1. Sc2Pt3IrGe4 (C222), Sn substituting for Ge (site 1 of 3), 1 in 12: r2SCAN meta-GGA lattice parameter a 5.644 Å, lattice constant b 5.653 Å, cell parameter along the c axis 10.99 Å, average nearest-neighbor distance at the 8-coordinate dopant site 2.760 Å, atomic volume change ΔΩ/Ω_0 1.332 %
2. GaAlO3 (Cm), Hg substituting for Ga (site 2 of 3), 1 in 9: HSE06 hybrid DFT lattice parameter a 16.01 Å, lattice constant b 3.102 Å, cell parameter along the c axis 6.152 Å, average nearest-neighbor distance at the 6-coordinate dopant site 2.244 Å, atomic volume change ΔΩ/Ω_0 1.899 %
3. Ga₃AlPt₄Mg₂ (No. 42): r2SCAN meta-GGA (remark: doubtful: the k-mesh, or the interpolation on it, may be too coarse) lattice parameter a 8.091 Å, cell parameter along the c axis 19.22 Å
4. In6P2AsSb3 (Pmm2): r2SCAN meta-GGA lattice parameter a 4.435 Å, lattice constant b 4.435 Å, cell parameter along the c axis 18.74 Å
5. Cs2GeSe3 (C2/m): HSE06 hybrid DFT lattice parameter a 14.66 Å, lattice constant b 7.514 Å, cell parameter along the c axis 10.63 Å
6. Ag₂YSi₂ (No. 139), Ti at the Y position, 1 in 5: r2SCAN meta-GGA lattice parameter a 4.084 Å, cell parameter along the c axis 10.83 Å, average nearest-neighbor distance at the 16-coordinate dopant site 3.226 Å, atomic volume change ΔΩ/Ω_0 -1.722 %
7. CuAuNi₂ (No. 99): DFT (PBEsol) lattice parameter a 2.710 Å, cell parameter along the c axis 6.719 Å, calculated density 12.71 g cm⁻³, average nearest-neighbor distance 2.476 Å, minimum interatomic distance 2.385 Å
8. CdPb₅Se₃Te₃ (No. 25), Sb at the Pb position (site 3 of 5), 1 in 10: r2SCAN meta-GGA lattice parameter a 4.376 Å, lattice constant b 6.284 Å, cell parameter along the c axis 13.49 Å, average nearest-neighbor distance at the 6-coordinate dopant site 3.059 Å, atomic volume change ΔΩ/Ω_0 -1.160 %
9. PtScLiGe (No. 216), Si at the Ge position, 1 in 8: r2SCAN meta-GGA lattice parameter a 6.248 Å, average nearest-neighbor distance at the 8-coordinate dopant site 2.669 Å, atomic volume change ΔΩ/Ω_0 -0.472 %
10. copper(II) bromide (No. 12): rev-vdW-DF2 lattice parameter a 7.191 Å, lattice constant b 3.484 Å, cell parameter along the c axis 6.768 Å, calculated density 5.010 g cm⁻³, average nearest-neighbor distance 2.422 Å, conventional unit-cell parameter β 119.2 ° [expt.: a = 7.21, b = 3.47, c = 7.05 Å (on the paper's own axes), density = 4.77 g/cm³ (monoclinic, 298 K)]
11. Ca₂SrTe₃ (No. 164): HSE06 hybrid DFT lattice parameter a 4.585 Å, cell parameter along the c axis 11.23 Å
12. Al₅PtCo₂Ir₂ (No. 2): r2SCAN meta-GGA lattice parameter a 4.059 Å, lattice constant b 5.138 Å, cell parameter along the c axis 6.874 Å